Measurements on SrZrO3 (Pnma) find a bulk modulus of 157 GPa (powder, quoted from McKnight et al. and Knight and Bull). At the r2SCAN level, SrZrO3 (R-3c) shows a slope of Eg versus pressure of 17.1 meV/GPa, a calculated band-gap deformation potential dE_g/d ln V of -2.73 eV, a calculated slope of the minimum direct gap vs. ln(V/V0) of -1.30 eV and a B of 160 GPa.
At the r2SCAN level, cubic HfZrRhCu (F-43m, cubic) shows a Cu 3d electron count per atom (filled states) of 9.6 and a centre of gravity of the occupied Cu 3d states with respect to the Fermi energy of -3.55 eV.
According to r2SCAN, Ti2RuRh9 (P4/mmm) has an elastic stiffness C11 of 419 GPa, an elastic stiffness C12 of 193 GPa, an elastic stiffness C13 of 188 GPa, an elastic stiffness C33 of 414 GPa, an elastic stiffness C44 of 188 GPa and an elastic stiffness C66 of 189 GPa.
According to HSE06, monoclinic Cs2CdNp3S8 (Cm, monoclinic) has a calculated electronic band gap of 2.33 eV.